Ba2SrAs2 (P-3m1), +0.75% biaxial strain in the (0001) plane / PBEsol / calculated band gap 0.24 eV
2H-tin disulfide (P-3m1, no. 164), (10-10) plane strained biaxially by +1.6%, remaining dimensions unchanged / LDA (remark: without LO-TO splitting) / highest zone-center phonon frequency 334 cm⁻¹ [experimental value: unstrained SnS2 (P-3m1): highest zone-centre phonon 339 cm⁻¹ (single crystal, room-temperature far-infrared reflectivity)]